Computed values

With HSE, we obtain for Al2PSb (space group R3m) (at 2 GPa) a calculated smallest direct gap of 1.248 eV. Calculations on trigonal Cl3 Cs1 Rb2 (space group P-3m1, trigonal) with HSE yield a calculated smallest direct gap of 6.168 eV. Calculations on Sr3Ca3SnS8 (space group R-3m) with OFR2 yield a calculated smallest direct gap of 1.264 eV. With LDA, we obtain for rhombohedral indium(II) telluride (InTe) (space group R3m, rhombohedral) a calculated smallest direct gap of 0.157 eV. Experimentally, InTe (tetragonal TlSe-type, I4/mcm) has a band gap of 0.4 eV (77 K, scanning tunnelling spectroscopy). Calculations on rhombohedral As1 I6 Li2 Tl1 (space group R-3, rhombohedral) with GW (G₀W₀@HSE06) yield a calculated smallest direct gap of 3.219 eV. Calculations on γ-gallium monoselenide with r2SCAN+D3(BJ) yield a calculated smallest direct gap of 1.435 eV. In experiments on it, the band gap is 2.0 eV. With GW (G₀W₀@LDA), we obtain for tetragonal K2 S4 Sn1 Sr1 (space group I-42m, tetragonal) a calculated smallest direct gap of 3.880 eV. Calculations on trigonal Ba3 Cu2 Mg2 P4 (space group P-3m1, trigonal) (on the lattice of Ba3Mg2Cu2As4) with HSE yield a calculated smallest direct gap of 1.418 eV.